rock salt tin arsenide (Fm-3m) by r²SCAN => atomic volume 23.8 Å³ per atom
cubic K2SnCl6 (Fm-3m), +2.25% biaxial strain in the (001) plane by PET-MAD-S 1.6 (machine-learned potential) => atomic volume 28.4 Å³ per atom [lab value: unstrained K2SnCl6 (Fm-3m): volume = 27.45 Å³/atom (diffraction)]
TiTaN2 (R-3m) by GGA-PBE => atomic volume 10.2 Å³ per atom
Li8GeO6 (R-3), -0.8% biaxial strain parallel to (0001) by PET-OMat-S+D3(BJ) (machine-learned potential) => atomic volume 7.8 Å³ per atom [lab value: unstrained Li8GeO6 (P63cm): volume = 9.37 Å³/atom (diffraction)]
Ge3Br2I4 (P-3m1) by rev-vdW-DF2 => atomic volume 33.7 Å³ per atom
AlGaN2 (R3m) by r²SCAN => atomic volume 10.9 Å³ per atom
TiSiO4 (R-3m), at 2 GPa by rigid-ion Morse (force field) => atomic volume 19.6 Å³ per atom
GaNaSeTe (P4mm) by GGA-PBEsol => atomic volume 23.4 Å³ per atom
BaPbHf2O6 (P4/mmm), -0.8% biaxial strain in the (001) plane by r²SCAN+SOC => atomic volume 14.2 Å³ per atom
In6PAs5 (Cm) by PET-MAD-S 1.6 (machine-learned potential) => atomic volume 28.0 Å³ per atom
In3PdNi2 (Cmmm), +1% biaxial strain parallel to (001) by r²SCAN => atomic volume 18.5 Å³ per atom
Ti3NiCu2S8 (R-3m) by GGA-PBE => atomic volume 17.6 Å³ per atom
TiSnI8 (P2) by DFT-LDA => atomic volume 35.8 Å³ per atom
rutile manganese difluoride (P4_2/mnm) by PET-OMat-S (machine-learned potential) => atomic volume 13.8 Å³ per atom [lab value: volume = 13.10 Å³/atom (diffraction)]
MgB2SnO6 (R-3) by GGA-PBE => atomic volume 9.9 Å³ per atom [lab value: volume = 9.55 Å³/atom (diffraction)]
Mo4Se7Te (Cm), +2% uniaxial strain parallel to [001] by rev-vdW-DF2 => atomic volume 21.4 Å³ per atom
Ti2ZrHf3N6 (Pm), -1.5% biaxial strain parallel to (001) by PET-OMAD-S (machine-learned potential) => atomic volume 10.6 Å³ per atom
magnetite (Fe3O4) (Fd-3m), -0.8% biaxial strain in the (001) plane by SevenNet-0 (machine-learned potential) => atomic volume 11.1 Å³ per atom [lab value: unstrained Fe3O4 (Fd-3m): volume = 10.56 Å³/atom (diffraction)]
In7P5As2 (R3m), +1% biaxial strain in the (0001) plane by GGA-PBE => atomic volume 27.7 Å³ per atom
θ-aluminum oxide (C2/m) by PET-MAD-S 1.6 (machine-learned potential) => atomic volume 9.4 Å³ per atom [lab value: volume = 9.37 Å³/atom (diffraction)]
GeSiCSn (Pmm2), at a pressure of 4.5 GPa by GGA-PBEsol => atomic volume 17.1 Å³ per atom
Al3NO3 (R-3m), +1% uniaxial strain parallel to [0001] by GGA-PBE => atomic volume 9.4 Å³ per atom
InPtLa (P-62m) by GGA-PBEsol => atomic volume 23.2 Å³ per atom
Mn3Ge (Pm-3n), -2% uniaxial strain parallel to [001] by GGA-PBEsol => atomic volume 11.1 Å³ per atom